Compound & Space group & Case & Functional & Remark & Result & experimental value \\
\hline
Al$_2$ScInN$_4$ & Cm & - & PET-OMAD-S (machine-learned potential) & - & formation energy from the elements -1.09 eV per atom & - \\
AgTi$_2$ & I4/mmm & on the lattice of Zr2Ag & r2SCAN & doubtful & DOS within ~0.2 eV of E$_F$ 0.606 states/eV per atom & - \\
rutile HfO$_2$ & P4$_2$/mnm & - & PBE & - & average volume per atom 12.8 Å3/atom & HfO2 (P21/c): volume 11.53 Å³/atom (diffraction) \\
Pt2SSeTe2 & Pm & - & r²SCAN+rVV10 & - & average volume per atom 21.9 Å3/atom & - \\
Re$_4$Y$_2$SiGeC$_2$ & Amm2 & -1.2% biaxial strain in the (001) plane & r2SCAN & - & unit-cell edge length a 7.261 angstrom; lattice parameter b 3.916 angstrom; unit cell dimension c 10.97 angstrom; crystallographic density D$_x$ 11.15 g cm⁻³; mean nearest-neighbor separation 2.199 angstrom; shortest bond length from C to its first coordination sphere 1.934 angstrom & - \\
ordered AlP$_{0.5}$As$_{0.5}$ & R3m & +2.4% biaxial strain in the (0001) plane & LDA & - & calculated direct band gap 1.647 eV & - \\
InB$_2$P$_2$As & I$\bar{4}$m2 & - & PBEsol & without LO-TO splitting & highest-frequency Γ mode without LO–TO splitting 667 1/cm & - \\
NiAs-type CrSb & - & -1% uniaxial strain along [11-20] & PBE+rVV10L & - & calculated energy band gap 0.00 eV & unstrained CrSb (P63/mmc): band gap 0 eV (a metal, no gap) \\
BiNbLi$_2$O$_6$ & R3 & -1.6% uniaxial strain along [1-100] & HSE06@PBE & - & calculated direct band gap 3.002 eV & - \\
VBiCuO$_4$ & P4$_3$22 & - & r2SCAN & - & maximum local spin moment 0.990 μB & - \\
Ag2ZnSnS4 & I-4 & - & r2SCAN & - & formation energy from the elements -0.50 eV per atom & - \\
TaZrSi$_4$ & F222 & +1% uniaxial strain along [001] & PET-MAD-S 1.6 (machine-learned potential) & - & average volume per atom 15.4 Å3/atom & - \\
HfSn3S8 & Cmmm & at 1.5 GPa & PET-OMat-S (machine-learned potential) & - & average volume per atom 22.8 Å3/atom & - \\
orthorhombic SnSe & Pnma & - & GW (G0W0@PBE) & - & calculated energy band gap 0.80 eV & band gap 0.88 eV (B29) \\
Pb3MgSnS5 & I4mm & - & PBEsol & - & m$_e$* 0.23 m_e & - \\
BiPb$_2$ScO$_6$ & Imm2 & - & PBE & - & hole conductivity effective mass (directional harmonic mean) 0.952 m_e & - \\
CdI2-type MgCl$_2$ & - & - & SevenNet-0+D3(BJ) (machine-learned potential) & - & single-crystal elastic constant C44 4.54 GPa; isotropic Poisson ratio (VRH) 0.249 & - \\
Au$_2$Th & P6/mmm & at 3 GPa & PBEsol & - & DOS within ~0.2 eV of E$_F$ 0.608 states/eV per atom; Voigt–Reuss–Hill shear modulus 47.11 GPa; Young's modulus (Voigt–Reuss–Hill average) 126.8 GPa; single-crystal elastic constant C11 254.7 GPa; single-crystal elastic constant C12 145.9 GPa; single-crystal elastic constant C13 95.22 GPa & - \\
Au$_2$InAs$_2$P & P3m1 & - & PBE & doubtful: it includes the strain energy of another functional's geometry & formation energy from the elements 0.16 eV per atom & - \\
luzonite-type Ga$_{0.75}$In$_{0.25}$N & - & - & PBEsol & - & average volume per atom 12.3 Å3/atom & - \\
CuAlCl4 & P-42c & -0.5% uniaxial strain along [001] & PBE+D3(BJ) & - & calculated energy band gap 2.61 eV & unstrained CuAlCl4 (P-42c): optical gap 4.3 eV (powder, diffuse reflectance edge) \\
SnMgSiO$_5$ & Amm2 & +0.8% uniaxial strain along [001] & r2SCAN & - & unit-cell edge length a 9.816 angstrom; lattice parameter b 3.689 angstrom; unit cell dimension c 9.836 angstrom; crystallographic density D$_x$ 4.683 g cm⁻³; mean nearest-neighbor separation 1.866 angstrom; shortest bond length from Si to its first coordination sphere 1.683 angstrom & - \\
Hg2PCl & P3m1 & - & PBE+D3(BJ) & - & DOS within ~0.2 eV of E$_F$ 0.163 states/eV per atom & - \\
zinc-blende GaAs & F-43m & - & GW (G0W0@PBE) & - & calculated energy band gap 1.00 eV & band gap 1.42 eV (cubic, direct) \\